First-principles data

In the lab, PbCl2 (Pnma) shows a volume of 25.91 Å³/atom (diffraction). PET-MAD-S 1.6 (machine-learned potential) gives cotunnite (PbCl2) (space group Pnma) a volume of 27 Å³/atom.
DFT-r2SCAN gives the point defect Si_C in cubic diamond (C) (site fraction 1/32) (remark: doubtful) a substitution energy of 3.9 eV.
DFT-r2SCAN predicts that the (11-20) facet of PdSe (space group P6₃/mmc) (7.6 Å thick) has a density of states within about 0.4 eV of the Fermi level of 0.549 states/eV per atom.
MACE-MPA-0 (machine-learned potential) predicts that the point defect Te_Sb (next to 1 Ga and 3 In) in InGa₂AsSb₂ (space group P3m1) (site fraction 1/8) has a substitution energy of -0.4 eV.
DFT-PBE gives the (100) surface of SrZrO3 (space group Pnma) (11.8 Å film) an electron affinity of 2.1 eV.
DFT-PBEsol gives the point defect V_Rb (q = 0) in W₂RbO₆ (space group Fm-3m) (36-site supercell) a mean outward shift of the defect site's first shell of neighbours of -0.020 Å and a largest shift of a host atom of 0.033 Å.
Experimentally, SnO (P4/nmm) has an electron affinity of 3.8 eV (printed film about 4 nm thick, UPS). r²SCAN+rVV10 predicts that a free-standing 2D crystal of α-SnO (space group P4/nmm) (layer count 2) has an electron affinity of 3.6 eV.
DFT-PBE predicts that the point defect V_O (q = 0) in Cu₂O (space group Pn-3m) (24-site supercell) has a mean outward shift of the defect site's first shell of neighbours of -0.325 Å and a largest shift of a host atom of 0.325 Å.
DFT-PBEsol gives VOF (space group R-3m) a largest spin moment on one atom of 1.926 μB.
DFT-PBEsol predicts that the point defect V_Ca (q = 0) in HfCa₆O₈ (space group Fm-3m) (30-site supercell) has a mean outward shift of the defect site's first shell of neighbours of 0.136 Å and a largest shift of a host atom of 0.152 Å.
PET-OMat-S (machine-learned potential) predicts that the point defect Fe_Pt (site 3 of 3) in Pt₃Se₄Te₂ (space group P3m1) (site fraction 1/12) (remark: doubtful: it includes the strain energy of another functional's geometry) has a substitution energy of 0.6 eV.
PBE+D3(BJ) predicts that MoTaSe₂Te₂ (space group P1) (remark: doubtful) has a density of states within about 0.4 eV of the Fermi level of 0.520 states/eV per atom.
PET-MAD-S 1.6 (machine-learned potential) predicts that W substituting for Nb (site 5 of 8) in Nb2CN (space group Pm) (1 in 16) (remark: doubtful: the cells may differ in a second way, such as a distortion that only some of them made, so their differences needn't come from the stated change) has a substitution energy of 1.9 eV.
DFT-r2SCAN predicts that the point defect P_O (site 2 of 3) in AlCs₃O₃ (space group P2₁/c) (site fraction 1/12) (remark: doubtful: it includes the strain energy of another functional's geometry) has a substitution energy of 5.0 eV.
DFT-PBEsol predicts that the (11-20) facet of GeSi₅ (space group P3m1) (H-capped slab of thickness 7.7 Å) has a calculated band gap of 1.1 eV.
In experiments on Mn3Pt (cubic L1_2, Pm-3m), the band gap is 0 eV (metallic, no gap). DFT-PBE predicts that Mn3Pt (space group P63/mmc) has a calculated band gap of 0.0 eV.
As measured, LiAu3 (Pm-3m) has a volume of 15.68 Å³/atom (diffraction). DFT-PBE predicts that LiAu3 (space group Fmmm) has a volume of 17 Å³/atom.
DFT-r2SCAN gives a free-standing 2D crystal of VS₂ (remark: doubtful) an electron affinity of 5.8 eV.
In experiments on TiO2 (phase not stated), the electron affinity is 4.2 eV (approximate, solar cell photoanode). WC predicts that the (10-11) facet of TiO₂ (space group P3₁21) (3.9 Å thick) has an electron affinity of 4.8 eV.
DFT (LDA) gives the (010) facet of NbZrHfN₃ (space group Imm2) (4.5 Å thick) a density of states within about 0.2 eV of the Fermi level of 0.458 states/eV per atom.
AM05 predicts that the (11-20) surface of ferroelectric LiNbO3 (space group R3c) (7.7 Å film) has an ionization potential of 7.0 eV.
DFT-PBEsol gives the (010) surface of Ge2SiN4 (space group P21/m) (6.1 Å film) a surface energy of 2.3 J/m2.
SCAN predicts that NbTiHfN₃ (space group C2) has a density of states within about 0.4 eV of the Fermi level of 0.358 states/eV per atom.
In experiments on Mn3Sn (P63/mmc), the ordered moment is 3 μB (for Mn, by neutron diffraction). vdW-DF2 predicts that Mn3Sn (space group P63/mmc) has a density of states within about 0.4 eV of the Fermi level of 1.021 states/eV per atom, a spin polarisation near the Fermi level of 22.17 % and a largest spin moment on one atom of 1.704 μB.
DFT (LDA) predicts that the (0001) surface of layered hexagonal AlN (space group P63/mmc) (6.3 Å film) (remark: doubtful: it includes the strain energy of another functional's geometry) has a surface energy of 1.2 J/m2.
DFT-r2SCAN predicts that cotunnite-type CaH₂ has a calculated widest gap near the Fermi level of 3.508 eV and a calculated gap between filled and empty levels of 3.508 eV.
DFT-HSE06 gives Al5InAs3P3 (space group P1) a calculated band gap of 2.2 eV.
PET-OMat-S (machine-learned potential) predicts that the (100) facet of CuCoGe₂ (space group Pmn2₁) (5.3 Å thick) has a surface energy of 1.3 J/m2.
PET-MAD-S 1.6 (machine-learned potential) predicts that AlScPAs (space group Pmn2₁) has a volume of 23 Å³/atom.
r²SCAN+rVV10 predicts that a free-standing 2D crystal of r-BN (space group R3m) (layer count 2) has an electron effective mass of 0.48 m_e.
PW91 predicts that the (100) surface of WRuO4 (space group Cmmm) (13.6 Å film) has a density of states within about 0.2 eV of the Fermi level of 0.630 states/eV per atom.
MACE-MPA-0 (machine-learned potential) gives the (10-10) facet of PdFe (space group P6₃/mmc) (9.3 Å thick) a surface energy of 1.5 J/m2.